Calculated properties

PBEsol predicts that NiAs-type CuSn in P6_3/mmc has a density ρ of 8.272 g/cm3, an average nearest-neighbor distance of 2.586 Å, a cell length a of 4.122 Å, a lattice constant c of 4.972 Å and an average Cu-site bond length (8 nearest neighbors) of 2.635 Å. As measured, it has a = 4.198, c = 5.096 Å (NiAs type, 298 K).
rev-vdW-DF2 predicts that 1T-HfS2 in P-3m1 has a density ρ of 6.115 g/cm3, an average nearest-neighbor distance of 2.543 Å, a cell length a of 3.613 Å, a lattice constant c of 5.827 Å and an average Hf-site bond length (6 nearest neighbors) of 2.543 Å. In experiments on it, the density is 6.03 g/cm³ (hexagonal, theoretical density) and a = 3.63, c = 5.854 Å (1T).
PBEsol gives rock-salt HoSb a density ρ of 8.274 g/cm3, an average nearest-neighbor distance of 3.064 Å, a cell length a of 6.128 Å and an average Sb-site bond length (6 nearest neighbors) of 3.064 Å. In experiments on it, a = 6.131 Å (NaCl type).
PBEsol predicts that BiSc2InN4 in P4/mmm has a density ρ of 7.516 g/cm3, an average nearest-neighbor distance of 2.342 Å, a cell length a of 4.684 Å, a lattice constant c of 4.731 Å and an average Bi-site bond length (6 nearest neighbors) of 2.350 Å.
PBEsol gives ZrGeSi2O8 in Pm a density ρ of 5.114 g/cm3, an average nearest-neighbor distance of 1.839 Å, a cell length a of 4.391 Å, a lattice parameter b of 2.870 Å, a lattice constant c of 8.968 Å and a lattice angle β of the conventional cell of 90.01 °.
LDA predicts that cubic Sr2ZnMoO6 (+1% uniaxial strain along [001]) has a density ρ of 6.038 g/cm3, an average nearest-neighbor distance of 2.070 Å, a shortest bond length from O to its first coordination sphere of 1.882 Å, a longest center-to-vertex distance in the O coordination polyhedron of 2.045 Å and an average strain perpendicular to the loading direction of -0.312 %.
PBEsol gives CsRbYTlCl6 in F-43m a density ρ of 3.442 g/cm3, an average nearest-neighbor distance of 2.909 Å, a cell length a of 11.18 Å and an average Y-site bond length (6 nearest neighbors) of 2.598 Å.
r2SCAN predicts that MgZn3O4 in Pc has a density ρ of 4.981 g/cm3, an average nearest-neighbor distance of 1.967 Å, a cell length a of 6.120 Å, a lattice parameter b of 5.622 Å, a lattice constant c of 6.134 Å and a lattice angle β of the conventional cell of 116.0 °.
PBE predicts that Zn4InScO7 in P6_3/mmc has a density ρ of 5.328 g/cm3, an average nearest-neighbor distance of 2.008 Å, a cell length a of 3.376 Å, a lattice constant c of 33.67 Å and an average Sc-site bond length (5 nearest neighbors) of 2.028 Å.
PBE gives CoPtGeSi in P2_1 a density ρ of 10.41 g/cm3, an average nearest-neighbor distance of 2.366 Å, a cell length a of 4.521 Å, a lattice parameter b of 4.466 Å, a lattice constant c of 5.626 Å and a lattice angle β of the conventional cell of 94.94 °.
PBEsol gives Na3BaLuSe4 in P-43m (+1.5% uniaxial strain along [001]) a density ρ of 3.934 g/cm3, an average nearest-neighbor distance of 2.819 Å, a shortest bond length from Se to its first coordination sphere of 2.690 Å, a longest center-to-vertex distance in the Se coordination polyhedron of 3.070 Å and an average strain perpendicular to the loading direction of -0.549 %.
r2SCAN predicts that Sr2BiNbO6 in Amm2 has a density ρ of 4.129 g/cm3, an average nearest-neighbor distance of 2.027 Å, a cell length a of 7.739 Å, a lattice parameter b of 6.125 Å, a lattice constant c of 9.725 Å and an average Sr-site bond length (11 nearest neighbors) of 3.232 Å.